Calculated properties

mBEEF predicts that MgPdPtSi (Pmmm, No. 47) has an E_f of -0.70 eV atom⁻¹.

vdW-DF3-opt2 predicts that Cl5CsIn4 (I4/m, No. 87) has an electron band mass of 0.65 m0.

DFT (PBEsol) gives Ba2CaO3S3Zn3 (R3, No. 146) (-3% biaxial strain in the (0001) plane) (remark: without LO-TO splitting) a highest-frequency Γ mode without LO–TO splitting of 543 cm-1.

WC gives BrCd2ClF4Na2 (I4mm, No. 107) a volume per atom of 19.8 Å3/atom.

r2SCAN meta-GGA predicts that CFe2Ga (C2/m, No. 12) (remark: not the ground state) has a net magnetic moment μ of 0.67 μ_B/atom.

PBEsol+DMFT predicts that CdMn2SnO6 (R3) has a largest screened d-shell local moment in the paramagnetic phase of 4.811 Bohr magnetons and a largest equal-time local magnetic moment of any d shell of 4.830 Bohr magnetons.

r2SCAN meta-GGA gives CdInPt2 (Pmm2, No. 25) a D_calc of 14.75 g/cm³, an average nearest-neighbor distance of 2.834 Å, an a-axis lattice constant of 2.950 Å, a length of lattice vector b of 4.822 Å, a c-axis lattice parameter of 4.885 Å and an average distance from the Cd site to its 12 nearest neighbors of 2.929 Å.

DFT (PBEsol) predicts that Cu4SSeTe2 (P3m1, No. 156) has a volume per atom of 20.9 Å3/atom.

r2SCAN+D3(BJ) gives MgHfO3 (R-3) (remark: doubtful) a mh* (harmonic average over directions) of 2.127 m0.

r2SCAN+SOC predicts that I4K2Se (I4/mmm, No. 139) has a calculated smallest direct gap of 1.677 eV.

r2SCAN+D3(BJ)-ATM gives hexagonal GePd2 a mean density of states in a window of roughly ±0.2 eV centred on EF of 0.234 states/eV per atom.

PBEsol+D3(BJ) predicts that CdCl6Rb2Sr (Fm-3m, No. 225) (remark: without LO-TO splitting) has a highest-frequency Γ mode without LO–TO splitting of 308 cm-1.

DFT (PBEsol) gives Al2GaInNSb3 (Amm2, No. 38) a lowest ω_opt(Γ) (< 0 if imaginary) of -207.0 cm-1.

MS2 predicts that Zr3PtCu2Al3 (P-62m) has a mean density of states in a window of roughly ±0.2 eV centred on EF of 0.487 states/eV per atom.

MACE-MPA-0 (machine-learned potential) gives B2 AuMg (+0.75% biaxial strain in the (001) plane) a volume per atom of 18.1 Å3/atom. As measured, unstrained AuMg (Pm-3m) has a volume of 17.31 Å³/atom (diffraction).

r2SCAN meta-GGA gives BeCdHgSe3 (Cm, No. 8) a volume per atom of 24.5 Å3/atom.

DFT-LDA gives H5I2N (Imm2, No. 44) an E_f of -0.61 eV atom⁻¹.

r2SCAN+D3(BJ) gives S5SeSnZr2 (P3m1, No. 156) (at 3 GPa) a calculated electronic band gap of 0.67 eV.

PBEsol+SOC gives Mn2Se4Sn (P2/m, No. 10) a net magnetic moment μ of 0.00 μ_B/atom.

DFT (PBEsol) gives Fe3OPd (Pm-3m, No. 221) (on the lattice of Fe3PdN) (remark: without LO-TO splitting) a highest-frequency Γ mode without LO–TO splitting of 611 cm-1.

r2SCAN meta-GGA gives CHf3N3Nb (Pm-3m, No. 221) a D_calc of 12.29 g/cm³, an average nearest-neighbor distance of 2.259 Å, an a-axis lattice constant of 4.518 Å and an average distance from the Nb site to its 6 nearest neighbors of 2.259 Å.

optB86b-vdW predicts that AgPdTi2 (Fm-3m, No. 225) has a calculated electronic band gap of 0.00 eV.

HSE06 hybrid DFT gives CaNiAsN (P4/nmm) a mean density of states in a window of roughly ±0.2 eV centred on EF of 0.324 states/eV per atom, a C11 of 165.3 GPa, a C12 of 78.77 GPa, a C13 of 75.97 GPa, a C33 of 248.7 GPa and a C44 of 71.94 GPa.

PET-OMat-S (machine-learned potential) predicts that CCdN2 (R-3m, No. 166) (+1.5% uniaxial strain along [11-20]) has a volume per atom of 13.8 Å3/atom. In experiments on unstrained CCdN2 (R-3m), the volume is 13.10 Å³/atom (diffraction).

optB88-vdW gives Mo4ScTi (F-43m, No. 216) a mean density of states in a window of roughly ±0.2 eV centred on EF of 0.805 states/eV per atom.

GFN1-xTB (tight binding) gives B5N4Sb (I-4, No. 82) a polycrystalline shear wave velocity of 5.802 km s⁻¹ and an elastic Debye temperature θD of 960.7 K.

N12 predicts that CuGdGe2Mn (I-4m2, No. 119) has a net magnetic moment μ of 1.95 μ_B/atom.

PBEsol+D3(BJ) predicts that Te (P3121) (+1% uniaxial strain along [0001]) (remark: doubtful: it relaxed to a cell whose proportions differ from the given one's by over 8%) has a strain energy per atom of 0.612 meV per atom and an axial stress under uniaxial loading (tensile positive) of 0.606 GPa.

r2SCAN meta-GGA gives BiLiOSe (P4/nmm, No. 129) (-2.25% biaxial strain in the (001) plane, other dimensions held) a lowest ω_opt(Γ) (< 0 if imaginary) of 56.69 cm-1, an ε∞ (isotropic average) of 7.660, a mean long-wavelength refractive index of 2.768 and a Δn (ne − no) of -0.276.

r2SCAN+SOC predicts that Mo2Ta2W (I4mm, No. 107) has a mean density of states in a window of roughly ±0.2 eV centred on EF of 0.500 states/eV per atom.

MACE-MPA-0 (machine-learned potential) predicts that Nb2FeZn3 (R-3m) has a volume per atom of 14.8 Å3/atom.

PET-OMat-S (machine-learned potential) gives Hf4Si4TaTi (P4/m, No. 83) a C44 of 121.9 GPa, a highest Gamma-point phonon wavenumber of the calculated cell of 438.8 cm-1, a VRH Poisson's ratio of 0.241, a longitudinal wave speed cL in a polycrystal of 5.341 km s⁻¹, a polycrystalline shear wave velocity of 3.120 km s⁻¹ and an elastic Debye temperature θD of 398.6 K.